Simulation summary

Within PET-OMat, Reuss's bound at 300 K, on a structure that the potential relaxed and DFT didn't, Mg$_{10}$Si$_3$O$_{18}$H$_4$ in Pnn2, No. 34 is found to have a bulk modulus of 128 GPa. In the lab, Mg10Si3O18H4 (superhydrous phase B, Pnnm) shows a bulk modulus of 142.6 GPa (quartz pressure standard, diamond anvil cell). rock-salt ZrN in Fm-3m, No. 225 was studied in r2SCANh, where its bulk modulus equals 272 GPa. In the lab, it shows a bulk modulus of 248 GPa. Within DFT (r2SCAN), PbHfO$_3$ (lead hafnium oxide) in Pbam, No. 55 is found to have a bulk modulus of 135 GPa. Measurements on it find a bulk modulus of 142 GPa (orthorhombic perovskite). zircon-type TmPO$_4$ was studied in rev-vdW-DF2, where its bulk modulus equals 157 GPa. In experiments on it, the bulk modulus is 144 GPa (zircon, 300 K, high-pressure XRD). Within LDA, under hydrostatic pressure, siderite (FeCO3) in R-3c is found to have a bulk modulus of 131 GPa. Experiment gives it a bulk modulus of 123.7 GPa (siderite, adiabatic). Within PET-OMat, Reuss's bound at 300 K, on a structure that the potential relaxed and DFT didn't, titanite-type CaSi$_2$O$_5$ in C2/c, No. 15 is found to have a bulk modulus of 150 GPa. In the lab, it shows a bulk modulus of 178.2 GPa (titanite structure, A2/a, isothermal, high-pressure phase, K' fixed at 4, high-pressure X-ray diffraction). alunite (KAl$_3$S$_2$O$_{14}$H$_6$) was studied in hybrid DFT (HSE06), where its bulk modulus equals 56 GPa. InVO$_4$ (indium vanadium oxide) in Cmcm, No. 63 was studied in revPBE+D3, where its bulk modulus equals 77 GPa. As measured, InVO4 (Cmcm) has a bulk modulus of 69 GPa (CrVO4-type). chalcopyrite GaCuSe$_2$ was studied in rVV10, where its bulk modulus equals 59 GPa. In experiments on GaCuSe2 (I-42d), the bulk modulus is 71 GPa (chalcopyrite). Within vdW-DF2, Ta$_4$AlC$_3$ (tantalum aluminum carbide) in P6$_3$/mmc, No. 194 is found to have a bulk modulus of 213 GPa. Experimentally, Ta4AlC3 (P63/mmc) has a bulk modulus of 261 GPa (high-pressure X-ray diffraction). C15 CaAl2 in Fd-3m was studied in PET-OMAD, Reuss's bound at 300 K, on a structure that the potential relaxed and DFT didn't, where its bulk modulus equals 53 GPa. In experiments on CaAl2 (Fd-3m), the bulk modulus is 47 GPa. chalcopyrite GaAgSe$_2$ was studied in RPBE, where its bulk modulus equals 43 GPa. Experiment gives it a bulk modulus of 65 GPa (chalcopyrite). Within rev-vdW-DF2, Reuss's bound, as under hydrostatic pressure, triclinic WCuO$_4$ is found to have a bulk modulus of 76 GPa. Measurements on WCuO4 (P-1) find a bulk modulus of 139 GPa (triclinic cuproscheelite, high-pressure powder x-ray diffraction). Within HSEsol, Bi12GeO20 in I23 is found to have a bulk modulus of 66 GPa. In the lab, Bi12GeO20 (I23) shows a bulk modulus of 63.3 GPa. hexagonal La$_2$O$_3$ in P-3m1, No. 164 was studied in B3LYP, where its bulk modulus equals 117 GPa. In experiments on it, the bulk modulus is 102 GPa (powder, high-pressure X-ray diffraction). Within PBEsol, Reuss's bound at 300 K, on the crystal relaxed again in that, xenotime HoPO$_4$ is found to have a bulk modulus of 144 GPa. As measured, it has a bulk modulus of 152 GPa (zircon, single crystal, 300 K, high-pressure single-crystal XRD). Within vdW-DF-cx, rutile TiO$_2$ is found to have a bulk modulus of 225 GPa. Measurements on it find a bulk modulus of 213 GPa (Hill average of measured elastic constants). Ca$_2$CuO$_3$ (calcium copper oxide) in Immm, No. 71 was studied in HSEsol, Reuss's bound, as under hydrostatic pressure, where its bulk modulus equals 126 GPa. Within SCAN, α-W is found to have a bulk modulus of 330 GPa. In experiments on it, the bulk modulus is 314 GPa (bcc). filled skutterudite Fe$_4$CeP$_{12}$ was studied in DFT-PBEsol, where its bulk modulus equals 178 GPa. When Fe4CeP12 (Im-3) is measured, the bulk modulus is 162 GPa (filled skutterudite, high-pressure X-ray diffraction). YAP (AlYO$_3$) was studied in PBE0, where its bulk modulus equals 210 GPa. Experimentally, it has a bulk modulus of 200.4 GPa. Within DFT (LDA), mcconnellite (CrCuO$_2$) is found to have a bulk modulus of 160 GPa. Measurements on it find a bulk modulus of 156 GPa (3-layer polytype, powder, synchrotron XRD in diamond anvil cell). Within r2SCAN0, chalcopyrite CdGeAs$_2$ in I-42d, No. 122 is found to have a bulk modulus of 68 GPa. As measured, CdGeAs2 (I-42d) has a bulk modulus of 69.7 GPa. Within rVV10, Reuss's bound, as under hydrostatic pressure, α-FeBiO$_3$ is found to have a bulk modulus of 103 GPa. When it is measured, the bulk modulus is 100 GPa (powder, synchrotron XRD in a diamond anvil cell at room temperature). EuMnO$_3$ (europium manganese oxide) in Pnma, No. 62 was studied in PBE0, Reuss's bound, as under hydrostatic pressure, where its bulk modulus equals 149 GPa. Experiment gives it a bulk modulus of 185 GPa (orthorhombic, synchrotron XRD). Within revPBE+D3, LaRu$_4$Sb$_{12}$ (lanthanum ruthenium antimonide) in Im-3, No. 204 is found to have a bulk modulus of 111 GPa. As measured, it has a bulk modulus of 98 GPa. Within hybrid DFT (HSE06), jadarite (LiNaHSiB$_3$O$_8$) is found to have a bulk modulus of 56 GPa. Within PBE+D3, zinc-blende BP in F-43m is found to have a bulk modulus of 170 GPa. As measured, it has a bulk modulus of 174 GPa (diamond-like). rock-salt EuSe was studied in BEEF-vdW, where its bulk modulus equals 38 GPa. In experiments on it, the bulk modulus is 52 GPa (high-pressure compression). MgEu$_9$B$_{20}$O$_{41}$S$_2$ in P6$_3$/m, No. 176 was studied in r2SCAN, Reuss's bound at 300 K, where its bulk modulus equals 131 GPa. GdFe3(BO3)4 in R32 was studied in PBE0, where its bulk modulus equals 182 GPa. bertrandite Be$_4$Si$_2$O$_9$H$_2$ was studied in revPBE, where its bulk modulus equals 77 GPa. When Be4Si2O9H2 (Cmc21) is measured, the bulk modulus is 70 GPa (bertrandite, single crystal, isothermal, static compression).